Calculated properties

Task: estimate the PBEsol result for ordered Hf0.75Zr0.25O2 (P-4m2, #115) (-1.5% (100) biaxial strain) (remark: without LO-TO splitting).
Answer: highest-frequency Γ mode without LO–TO splitting 670 1/cm

Q: What does PBEsol give for Ag2ScGaSe4 (I-4, #82)?
A: The calculated energy band gap is 1.35 eV.

Q: What does LDA give for RbKSb2S4 (C2) (+1.6% biaxial strain in the (001) plane)?
A: The calculated smallest direct gap is 1.767 eV.

Q: What does r2SCAN give for BaRhSi2 (R-3m, #166)?
A: The intrinsic resistivity at 300 K is 56.7 μΩ cm.

Task: estimate the BEEF-vdW result for In2AlGaTe4 (P1).
Answer: volume 34.7 Å³/atom

Task: estimate the PBEsol result for MgGaAlSeS2Te (P1, #1) (-0.8% (001) biaxial strain).
Answer: volume 24.8 Å³/atom

Task: estimate the r2SCAN result for Ta2Nb2W4BC3 (Cm, #8).
Answer: formation energy per atom -0.39 eV/atom

Q: What does HSE12s give for Cu2Ga2TeS3 (C2, #5)?
A: The volume is 21.0 Å³/atom.

Q: What does r2SCAN give for AgAlSeTe (Cc, #9)?
A: The average electron effective mass is 0.15 m_e.

Q: What does HSE06 give for rubidium tantalate (R-3, #148)?
A: The mass density is 6.342 g/cm3, the nearest-neighbor distance averaged over all atoms is 2.108 Å, the lattice constant a is 5.474 Å, the unit-cell edge length c is 19.04 Å and the average Rb-site bond length (6 nearest neighbors) is 2.913 Å.

Task: estimate the PET-MAD-S 1.6 (machine-learned potential) result for In2Ga2N3As (P3m1).
Answer: bulk elastic modulus 120 GPa

Q: What does AM05 give for SrAuP (P-6m2, #187)?
A: The bulk elastic modulus is 71 GPa.

Q: What does PET-OMAD-S (machine-learned potential) give for GaAlPBi (P-4m2, #115)?
A: The volume is 25.4 Å³/atom.

Q: What does rev-vdW-DF2 give for LaSc2AlN4 (R3m, #160) (remark: doubtful: it includes the strain energy of another functional's geometry)?
A: The formation energy per atom is -1.59 eV/atom.

Q: What does SCAN give for GaAlN2 (R3m) (+2% biaxial strain in the (0001) plane)?
A: The volume is 11.2 Å³/atom.

Q: What does HSE06 give for LaCuAl2Ga (I4mm, #107) (+3% (001) biaxial strain, out-of-plane dimension fixed)?
A: The lowest zone-center optical phonon frequency (negative if imaginary) is 95.26 1/cm.

Task: estimate the PBE0 result for Lu2Y2GaN5 (R-3m, #166).
Answer: calculated energy band gap 2.05 eV

Q: What does optB88-vdW give for Ca2AuP (R3m, #160)?
A: The formation energy per atom is -0.99 eV/atom.

Q: What does BLYP give for LaIrPt (Imma, #74) (same cell size and shape as LaIrNi)?
A: The DOS within ~0.2 eV of E_F is 0.616 states/eV per atom.

Task: estimate the HISS result for Nb2W3Mo4 (P-3m1) (+1% biaxial strain in the (0001) plane, other dimensions held).
Answer: calculated energy band gap 0.00 eV

As measured, LuVO4 (I41/amd) has an optical gap of 3.76 eV (at an unstated temperature, by optical absorption, on a single crystal).
Task: estimate the OFR2 result for zircon lutetium orthovanadate (+1.6% (001) biaxial strain).
Answer: calculated smallest direct gap 3.125 eV

Q: What does PBEsol give for Ba2ZrPdO6 (Fm-3m, #225) (remark: without LO-TO splitting)?
A: The highest-frequency Γ mode without LO–TO splitting is 755 1/cm.

Q: What does PBEsol give for InAl5N4As2 (R3, #146)?
A: The hole conductivity effective mass (directional harmonic mean) is 0.575 m_e, the Hill shear modulus is 42.60 GPa, the VRH-averaged elastic modulus E is 112.3 GPa, the elastic tensor component C11 is 197.7 GPa and the elastic tensor component C12 is 82.08 GPa.

Q: What does rev-vdW-DF2 give for CoGe2N2S2 (C2/m) (at 2 GPa)?
A: The DOS within ~0.2 eV of E_F is 0.367 states/eV per atom.